Calculated properties

Q: What does PBEsol give for the (110) facet of L21 TiRu₂Al (film thickness 6.4 Å)?
A: The workfunction is 4.71 eV.

Task: estimate the MS2 result for a neutral vacant Mg site (Va_{Mg}) (site 3 of 3) in orthorhombic Mg₅ZnO₆ in Cmmm (supercell of 24 atoms) (remark: doubtful).
Answer: total spin magnetic moment of the cell 1.917 Bohr magnetons

Q: What does PBE+D3(BJ) give for ZrSe2 in P-3m1 (under +0.75% of biaxial strain in the (0001) plane)?
A: The a-axis length is 3.768 Å and the c is 6.022 Å.
In experiments on unstrained ZrSe2 (CdI2 type, P-3m1), a = 3.77, c = 6.14 Å.

Task: estimate the r2SCAN result for rocksalt magnesium sulfide.
Answer: average volume per atom 17.5 A^3/atom
In experiments on it, the volume is 17.61 Å³/atom (diffraction).

Q: What does PBEsol give for orthorhombic ordered Al₀.₅In₀.₂₅Ga₀.₂₅Te₀.₇₅Se₀.₂₅ in Immm?
A: The DOS within ~0.2 eV of EF is 0.386 states/eV per atom.

Task: estimate the PBEsol result for tetragonal CoAg in P4/nmm.
Answer: DOS within ~0.2 eV of EF 0.757 states/eV per atom, average Fermi velocity 3.854 10⁵ m/s, spin polarization near the Fermi level -57.53 %, shear modulus (VRH average) 55.03 GPa, E_VRH 147.1 GPa and single-crystal elastic constant C11 237.9 GPa

Q: What does HSE06 give for the (100) surface of MnSeO3 in Pnma (9.0 Å film) (remark: not the ground state)?
A: The maximum local spin moment is 4.608 Bohr magnetons.

Task: estimate the PBEsol result for orthorhombic Hf₃Ni₂Si₃ in Cmcm.
Answer: DOS within ~0.4 eV of EF 0.502 states/eV per atom

Task: estimate the PBE+D3(BJ) result for orthorhombic NbWSe₄ in Pmma.
Answer: DOS within ~0.4 eV of EF 0.462 states/eV per atom

Task: estimate the PBE result for a (100) slab of ordered Hf₀.₅Ti₀.₅Si (~7 Å thick, indexed on the ordered crystal's axes).
Answer: workfunction 3.76 eV

Q: What does MACE-MPA-0 (machine-learned potential) give for the (110) facet of monoclinic Ni₃Sn₄ in C2/m (film thickness 7.6 Å)?
A: The surface energy is 0.99 J/m2.

Task: estimate the PBE result for a neutral vacant Zn site (Va_{Zn}) (site 3 of 3) in orthorhombic ordered Mg₀.₃₇₅Zn₀.₆₂₅O in Amm2 (32 atoms per supercell, pure elements as reference) (remark: doubtful: it includes the strain energy of another functional's geometry).
Answer: formation enthalpy 6.01 eV

Task: estimate the PBEsol result for the (11-20) surface of wurtzite InN in P63mc (5.4 Å film) (remark: doubtful: it includes the strain energy of another functional's geometry).
Answer: surface energy 1.45 J/m2

Q: What does PBEsol give for S replacing Br (S_{Br}) in rhombohedral ordered KCl₀.₇₅Br₀.₂₅ in R3̄m (on 1 of 4 sublattice sites)?
A: The total spin magnetic moment of the cell is 1 Bohr magnetons.

Q: What does PBE give for tetragonal YCuCoP₂ in I4̄m2 (remark: without LO-TO splitting)?
A: The highest optical phonon frequency at Γ is 364 cm-1.

Task: estimate the MACE-MPA-0+D3(BJ) (machine-learned potential) result for the (101̄0) facet of rhombohedral ordered Mg₀.₅Zn₀.₅O in R3̄m (film thickness 5.3 Å).
Answer: surface energy 2.05 J/m2